DFT results

PET-OMat-S+D3(BJ) (machine-learned potential) gives Bi₂S₂Se (Pm, No. 6) a volume of 26.5 Å³ per atom.
DFT-r2SCAN predicts that a layered perovskite KLaO₄Ti(100) slab (film thickness 5.7 Å) has a VBM depth below vacuum of 4.45 eV.
WC predicts that lead on the iron site (6-fold site) in BiFe₂O₆Ti (R3, No. 146) (1 in every 8 substituted) (remark: not the ground state) has a mean density of states in a window of roughly ±0.4 eV centred on EF of 0.343 states/eV per atom, a spin polarisation of the electronic states near the Fermi level of -82.68 %, a cell spin magnetic moment of 32 μ_B and a largest local spin magnetic moment μ_spin of 3.791 μ_B.
DFT-PBEsol predicts that GaMgN (P4/nmm, No. 129) has a mean density of states in a window of roughly ±0.2 eV centred on EF of 0.086 states/eV per atom.
revPBE+D3(BJ) predicts that an ordered GaP₀.₅As₀.₅(100) slab (Pmn2₁, No. 31) (film thickness 5.9 Å) has a VBM depth below vacuum of 5.39 eV.
PBE+D3(BJ) predicts that WMo2S6 (Cm) has a theoretical widest band gap in the vicinity of the Fermi level of 0.833 eV and a theoretical electronic gap between occupied and empty levels of 0.833 eV.
DFT-PBEsol gives tantalum on the hafnium site in CdI2-type HfSe₂ (1 in every 9 substituted) (remark: doubtful) a cell spin magnetic moment of 0.000 μ_B and a largest local spin magnetic moment μ_spin of 0.000 μ_B.
DFT-r2SCAN predicts that Sc4O3SeS2 (C2) has a volume of 16.3 Å³ per atom.
DFT-PBEsol gives tin on the germanium site (next to 4 Ge) in ordered Si₀.₅Ge₀.₅ (R3̄m, No. 166) (1 in every 16 substituted) a theoretical electronic gap between occupied and empty levels of 0.142 eV.
DFT-PBEsol predicts that Mg3ZnSi4O12 (C2) has an enthalpy of formation of -2.76 eV per atom.
DFT-HSE06 gives a two-dimensional structure of PbS₂Sn (P2₁/m, No. 11) (1-layer) a theoretical band gap of 2.10 eV. When bulk PbS2Sn (Pnma) is measured, the optical gap is 1.05 eV.
PET-OMat-S (machine-learned potential) gives Ag₂Cd (Immm, No. 71) a volume of 18.9 Å³ per atom.
HSE03 gives nitrogen on the oxygen site in zincite (OZn) (doped with 12.5% nitrogen) (remark: doubtful) a cell spin magnetic moment of 1 μ_B.
PET-MAD-S 1.6 (machine-learned potential) predicts that a CaF₄Hg(100) slab (Cmmm, No. 65) (film thickness 10.9 Å) has a γ_surf of 0.40 J m⁻².
DFT-PBEsol predicts that Cl substituting for S in a sheet of MoS2 (7.14% Cl) (remark: doubtful) has a work function of 4.17 eV.
PBEsol+D3(BJ) gives AlInO₃ (R3c, No. 161) a directional harmonic mean hole mass ⟨1/mh*⟩⁻¹ of 2.906 m_0, a VRH shear modulus G of 106.2 GPa, an isotropic Young's modulus in the Voigt–Reuss–Hill (VRH) scheme of 265.6 GPa, a maximum zone-centre vibrational frequency of the computational cell of 705.3 cm^-1, a ΔH_mix relative to In₂O₃ (R3̄c) and Al₂O₃ (R3̄c) of 14.59 meV atom⁻¹ and a Poisson's ratio (Hill) of 0.251.
DFT-PBEsol gives N₂OTi₂ (Cmc2₁, No. 36) a lowest Γ-point phonon frequency excluding acoustic modes (imaginary reported as negative) of 106.8 cm^-1, a mean clamped-ion dielectric constant of 6.027 and a long-wavelength refractive index n∞ averaged over polarisation directions of 2.455.
DFT (LDA) predicts that Cd₇S₅Te₂ (R3m, No. 160) has an a-axis lattice constant of 4.193 angstrom and a c lattice constant of 72.32 angstrom.
PBE+D3(BJ) predicts that HfReS₂Se₂ (P6̄m2, No. 187) has a mean density of states in a window of roughly ±0.4 eV centred on EF of 0.419 states/eV per atom.
vdW-DF-C09 predicts that a neutral Se vacancy in Na2SeO3 (P321) (36-atom cell, from the pure elements) (remark: doubtful: it includes the strain energy of another functional's geometry) has an E_form of 6.50 eV.
MACE-MPA-0 (machine-learned potential) gives IrPd2Ni5Si8 (Pm) a bulk modulus B0 of 161 GPa.
HSE06+D3(BJ) gives a 9R-SZn(112̄0) slab (film thickness 7.5 Å) a VBM depth below vacuum of 6.83 eV. When SZn (phase not stated) is measured, the ionisation energy is 7.5 eV.
DFT-PBEsol predicts that a (001) slab of GeNi (approximately 9 Å thick, with Si on the outermost Ge sites) has a mean distance to the closest neighbouring atom of 2.291 angstrom, a vertical distance between the top and bottom atoms of 6.742 angstrom and a distance from a substituted site to the nearest host atom in the film of 2.217 angstrom.
DFT-PBE gives nitrogen on the oxygen site (6-fold site) in hexagonal La₂O₃ (P3̄m1, No. 164) (biaxial ε∥ = +1% on (0001), doping level 1/18) an a-axis lattice constant of 3.977 angstrom, a c lattice constant of 6.135 angstrom, an average nearest-neighbor distance at the 6-coordinate dopant site of 2.782 angstrom and a volume change per atom of 0.439 %.
DFT-PBEsol gives cadmium on the magnesium site in Mg₃Sc (Pm3̄m, No. 221) (1 in every 24 substituted) a substitutional energy of -0.42 eV.
PBE+D3(BJ) gives a two-dimensional structure of 2H-S₂Ta (4L) a work function of 5.95 eV. In experiments on S2Ta (P63/mmc), the work function is 5.6 eV.
rev-vdW-DF2 gives SSeSnZn (R3m, No. 160) (remark: doubtful) an average electron effective mass of 0.39 m_0.
DFT-PBEsol gives ordered Hf₀.₅Ti₀.₅O₂ (I4₁/a, No. 88) a static dielectric constant κ of 31.2. In the lab, Hf0.5Ti0.5O2 (Pbcn) shows a static permittivity of 33.3 (ceramic, quenched (high) form).
rev-vdW-DF2 predicts that zinc on the antimony site (site 2 of 2) in Bi₂GeSb₂Te₇ (P3m1, No. 156) (1 in every 6 substituted) has a substitutional energy of 0.34 eV.
DFT-r2SCAN predicts that AgCl₄Cs₂Li (P4mm, No. 99) has a directional harmonic mean hole mass ⟨1/mh*⟩⁻¹ of 1.691 m_0.
DFT-PBE gives ordered Zr₀.₅Ti₀.₅N (P4/mmm, No. 123) an enthalpy of formation of -1.67 eV per atom.
PBE0 predicts that a neutral As vacancy (site 2 of 2) in Al5P2As3 (Imm2) (30-atom cell) has a theoretical electronic gap between occupied and empty levels of 1.154 eV and a largest local spin magnetic moment μ_spin of 0.050 μ_B.